Relaxed structures from a DFT study of interstitial Cl in Sc2O3 (Ia-3)

They can include metastable forms and reference structures, such as a clean host or a free molecule. Learned potentials proposed many of the starting structures, and made any amorphous part.

A periodic cell (ClO48Sc32, charge +1), relaxed in r2SCAN with forces of up to 0.12 eV/Å left:
81
Lattice="0 0 -9.8336 0 9.8336 0 9.8336 0 0" pbc="T T T"
Sc 4.951 0.058 -9.821
Sc 7.382 2.172 -9.797
Sc 2.505 2.897 -9.808
Sc 4.897 4.931 -9.812
Sc 0.019 4.955 -9.825
Sc 7.279 6.935 -9.759
Sc 2.492 7.728 -9.8
Cl 1.239 0.242 -9.334
O 3.624 1.382 -8.908
O 6.295 3.663 -8.884
O 1.377 6.221 -8.887
O 8.419 8.49 -8.839
O 0.947 3.561 -8.553
O 5.806 6.301 -8.5
O 3.999 8.493 -8.541
O 6.191 0.936 -8.423
O 8.697 1.58 -8.424
O 3.634 4.026 -8.422
O 8.511 5.813 -8.434
O 1.32 8.698 -8.056
Sc 4.945 2.49 -7.721
Sc 9.75 7.298 -7.617
Sc 7.75 0.069 -7.364
Sc 2.11 4.935 -7.368
Sc 2.891 0.065 -7.315
Sc 7.01 4.907 -7.335
Sc 9.826 2.463 -7.04
Sc 4.932 7.418 -7.003
O 1.31 0.957 -6.279
O 8.549 3.993 -6.293
O 3.644 5.884 -6.304
O 6.222 8.928 -6.294
O 3.993 1.437 -6.192
O 5.862 3.554 -6.18
O 0.937 6.289 -6.18
O 8.873 8.445 -6.122
O 1.414 3.638 -5.86
O 8.462 1.297 -5.774
O 6.322 6.244 -5.829
O 3.559 8.576 -5.84
Sc 0.023 0.032 -4.903
Sc 4.929 0.039 -4.939
Sc 2.457 2.139 -4.904
Sc 7.393 2.845 -4.907
Sc 0.023 4.868 -4.931
Sc 4.926 4.944 -4.905
Sc 2.495 7.026 -4.949
Sc 7.365 7.743 -4.887
O 6.274 1.358 -4.015
O 3.532 3.663 -3.969
O 8.455 6.192 -3.998
O 1.418 8.539 -4.035
O 0.959 1.399 -3.597
O 8.906 3.534 -3.606
O 1.343 5.805 -3.577
O 4.008 6.352 -3.608
O 5.853 8.496 -3.622
O 3.643 0.959 -3.53
O 6.22 4.023 -3.504
O 8.593 8.903 -3.311
Sc 0.078 7.272 -2.953
Sc 4.904 2.51 -2.808
Sc 6.927 0.11 -2.54
Sc 2.837 4.95 -2.45
Sc 7.718 4.955 -2.459
Sc 2.177 9.8 -2.529
Sc 0.002 2.508 -2.098
Sc 4.941 7.401 -2.107
O 8.505 1.01 -1.428
O 1.298 4.023 -1.391
O 6.194 5.872 -1.368
O 1.016 8.299 -1.421
O 3.69 8.909 -1.394
O 5.835 1.432 -1.305
O 3.988 3.577 -1.284
O 8.877 6.51 -1.262
O 1.512 1.362 -1.031
O 8.445 3.705 -0.945
O 3.53 6.25 -0.913
O 6.514 8.605 -0.938
Sc 9.099 9.067 -0.778
